## Ni4Ag5Sn3 [No. 156]
PBEsol results
average volume per atom: 16 Å^3/atom

## Nb5N6 [No. 193], biaxially strained by +1% in the (11-20) plane
PBEsol results
average volume per atom: 11 Å^3/atom
experimental value: unstrained Nb5N6 (P63/mcm): volume 11.02 Å³/atom (diffraction)

## SnGeS4 [No. 164]
MACE-MPA-0 (machine-learned potential) results
remark: doubtful: it includes the strain energy of another functional's geometry
formation energy: -0.2 eV atom⁻¹

## NaZnGa8 [No. 12]
PBEsol results
D_calc: 5.514 g/cm³
mean nearest-neighbor separation: 2.634 Å
lattice parameter b: 4.615 Å
c: 7.240 Å
conventional unit cell angle β: 101.1 °
avg. NN distance at the Zn site (16 neighbors): 3.334 Å